C14 Fe<sub>2</sub>Ti, -0.8% (0001) biaxial strain | LDA | a-axis length: 4.550 angstrom | length of lattice vector c: 7.607 angstrom | density: 7.770 g/cm^3 | average nearest-neighbor distance: 2.388 angstrom | minimum first-shell distance around Ti: 2.671 angstrom | longest Ti–X distance (X = first-shell neighbor): 2.813 angstrom; vs expt.: unstrained Fe2Ti (P63/mmc): a = 4.787, c = 7.815 Å (polycrystal, minor phase in as-cast NdFe11Ti ingot, XRD Rietveld)
CdTiN2 (R-3m), +0.8% biaxial strain in the (0001) plane | GGA-PBEsol | a-axis length: 3.124 angstrom | length of lattice vector c: 15.99 angstrom | density: 6.938 g/cm^3 | average nearest-neighbor distance: 2.174 angstrom | minimum first-shell distance around N: 2.096 angstrom | longest N–X distance (X = first-shell neighbor): 2.096 angstrom
selenospinel Rh<sub>2</sub>CuSe<sub>4</sub>, under 10 GPa pressure | r²SCAN | a-axis length: 10.03 angstrom | density: 7.697 g/cm^3 | average nearest-neighbor distance: 2.337 angstrom | minimum first-shell distance around Rh: 2.439 angstrom | longest Rh–X distance (X = first-shell neighbor): 2.439 angstrom | (V − V<sub>0</sub>)/V<sub>0</sub>: -7.771 %; vs expt.: Rh2CuSe4 (cubic spinel, Fd-3m) at ambient pressure: a = 10.264 Å (300 K, powder XRD)
rock salt GeSe (Fm-3m) | rev-vdW-DF2 | a-axis length: 5.639 angstrom | density: 5.617 g/cm^3 | average nearest-neighbor distance: 2.819 angstrom | minimum distance from Ge to any other atom: 2.819 angstrom; vs expt.: a = 5.73 Å (high-temperature cubic B1); GeSe (orthorhombic, Pnma): density 5.529 g/cm³
Cr3SnO8 (C2/m), +0.75% biaxial strain in the (001) plane | LDA | a-axis length: 8.878 angstrom | lattice parameter b: 5.968 angstrom | length of lattice vector c: 4.441 angstrom | density: 5.685 g/cm^3 | average nearest-neighbor distance: 1.886 angstrom | minimum first-shell distance around Cr: 1.860 angstrom
tetragonal MoWO<sub>6</sub> (P4mm), -0.5% (001) biaxial strain | GGA-PBE | a-axis length: 5.304 angstrom | length of lattice vector c: 4.093 angstrom | density: 5.418 g/cm^3 | average nearest-neighbor distance: 1.817 angstrom | minimum first-shell distance around O: 1.712 angstrom | longest O–X distance (X = first-shell neighbor): 1.907 angstrom
orthorhombic Fe<sub>2</sub>MnO<sub>3</sub> (Cmmm) | PBE+U | a-axis length: 4.526 angstrom | lattice parameter b: 12.81 angstrom | length of lattice vector c: 4.525 angstrom
tetragonal Hf<sub>2</sub>SnSrO<sub>6</sub> (P4/mmm), under 2 GPa pressure | GGA-PBEsol | a-axis length: 4.098 angstrom | length of lattice vector c: 8.200 angstrom | density: 7.952 g/cm^3 | average nearest-neighbor distance: 2.216 angstrom | minimum first-shell distance around Hf: 2.049 angstrom | longest Hf–X distance (X = first-shell neighbor): 2.051 angstrom
monoclinic PbMn<sub>4</sub>Pr<sub>3</sub>O<sub>12</sub> (Pm) | PBE+U | a-axis length: 5.582 angstrom | lattice parameter b: 7.804 angstrom | length of lattice vector c: 5.613 angstrom | conventional unit-cell parameter β: 90.30 °
trigonal B<sub>2</sub>AlN<sub>3</sub> (P3m1) | GGA-PBEsol | a-axis length: 2.738 angstrom | length of lattice vector c: 13.62 angstrom | density: 3.404 g/cm^3 | average nearest-neighbor distance: 1.611 angstrom
rhombohedral Zn<sub>2</sub>AsI (R-3m) | GGA-PBEsol | a-axis length: 3.888 angstrom | length of lattice vector c: 19.77 angstrom | density: 6.401 g/cm^3 | average nearest-neighbor distance: 2.684 angstrom
In2GaAs3 (P63mc), -0.5% biaxial strain in the (0001) plane | GGA-PBE | a-axis length: 4.242 angstrom | length of lattice vector c: 21.16 angstrom | density: 5.277 g/cm^3 | average nearest-neighbor distance: 2.580 angstrom | minimum first-shell distance around As: 2.502 angstrom | longest As–X distance (X = first-shell neighbor): 2.686 angstrom
Al4HfZrC5 (R3m), -1% biaxial strain in the (0001) plane | GGA-PBEsol | a-axis length: 3.288 angstrom | length of lattice vector c: 40.94 angstrom | density: 5.689 g/cm^3 | average nearest-neighbor distance: 2.068 angstrom | minimum first-shell distance around Hf: 2.308 angstrom | longest Hf–X distance (X = first-shell neighbor): 2.339 angstrom
In3P2As (Cc) | GGA-PBEsol | a-axis length: 7.283 angstrom | lattice parameter b: 12.62 angstrom | length of lattice vector c: 7.281 angstrom | density: 5.066 g/cm^3 | average nearest-neighbor distance: 2.559 angstrom | conventional unit-cell parameter β: 109.4 °
MnFe2Si (Fm-3m), +2.4% uniaxial strain along [111] | GGA-PBEsol | a-axis length: 5.546 angstrom | density: 7.585 g/cm^3 | average nearest-neighbor distance: 2.384 angstrom | minimum first-shell distance around Mn: 2.389 angstrom | longest Mn–X distance (X = first-shell neighbor): 2.439 angstrom | avg. transverse strain ε<sub>T</sub>: -0.514 %; vs expt.: unstrained MnFe2Si (Fm-3m): a = 5.67 Å (polycrystal, 295 K, X-ray diffraction)
rhombohedral BiCsF<sub>6</sub> (R-3), +0.5% (0001) biaxial strain | GGA-PBE | a-axis length: 8.289 angstrom | length of lattice vector c: 8.451 angstrom | density: 4.516 g/cm^3 | average nearest-neighbor distance: 2.187 angstrom | minimum first-shell distance around F: 2.041 angstrom | longest F–X distance (X = first-shell neighbor): 2.041 angstrom; vs expt.: unstrained BiCsF6 (R-3): a = 7.93, c = 8.27 Å (powder)